First-principles data

| Crystal | Space group | Case | Functional | Result | experiment |
|---|---|---|---|---|---|
| BaMgS4Si | P2_1/m | holes | r2SCAN + SOC | 300 K Seebeck coefficient when doped to 1e+18 carriers per cubic centimeter 611 uV/K; 300 K Seebeck coefficient when doped to 1e+19 carriers per cubic centimeter 414 uV/K; 300 K Seebeck coefficient when doped to 1e+20 carriers per cubic centimeter 224 uV/K; 300 K Seebeck coefficient when doped to 1e+21 carriers per cubic centimeter 62 uV/K | - |
| CrAs | P63/mmc | - | DFT-r2SCAN | formation enthalpy -0.40 eV/atom | - |
| CeHf3O8 (cerium hafnium oxide) | P-1 | - | DFT-r2SCAN | position of the strongest Raman peak 675 1/cm; percentage share of the strongest Raman line in the spectrum's area 15; Raman scattering efficiency S of the strongest mode 230 ×10⁻⁹ per cm per sr; total Raman scattering efficiency 1600 ×10⁻⁹ per cm per sr; average electronic dielectric constant 5.10 | - |
| ordered Mg0.75Zn0.25O | Pmmm | 300 K | DFT-r2SCAN | wavenumber below which vibrational modes carry 50% of the heat current 82 1/cm; wavenumber below which vibrational modes carry 90% of the heat current 357 1/cm | - |
| ordered Ba0.5Ca0.5Al2O4 | Imm2 | - | DFT-r2SCAN | highest longitudinal piezoelectric constant e 1.25 C m⁻²; maximum longitudinal piezoelectric strain coefficient 9.5 pC/N; largest piezoelectric shear constant d 10.0 pC/N; abs(dh) 4.5 pC/N; longitudinal piezoelectric g constant maximised over direction 95.0 mV m/N; maximum thickness-mode electromechanical coupling coefficient k_t² 9.9 % | - |
| SrPdPt2O6 (strontium palladium platinum oxide) | Cmmm | - | HSE06 + SOC | intrinsic a-axis thermopower at 900 K -182 uV/K; Seebeck coefficient along b at zero doping and T = 900 K -734 uV/K; undoped c-axis Seebeck coefficient at 900 K 248 uV/K | - |
| Sr2Nb2O7 (strontium niobium oxide) | Cmcm | negative charge carriers (e⁻) | r2SCAN + SOC | 300 K Seebeck coefficient when doped to 1e+18 carriers per cubic centimeter -477 uV/K; 300 K Seebeck coefficient when doped to 1e+19 carriers per cubic centimeter -283 uV/K; 300 K Seebeck coefficient when doped to 1e+20 carriers per cubic centimeter -114 uV/K; 300 K Seebeck coefficient when doped to 1e+21 carriers per cubic centimeter -41 uV/K | - |
| LiI | P63mc | - | r2SCAN and r2SCAN+rVV10 | optical permittivity ε_opt 3.07; ε_ion 1.69; index of refraction (n) 1.75; birefringence 0.009; reflectivity below the band gap 0.075; αe 6.25 Å³ per formula unit | LiI (Fm-3m): electronic permittivity = 3.8 (tabulated); LiI (NaCl type, Fm-3m): refractive index = 1.96 (single crystal, at 470 nm) |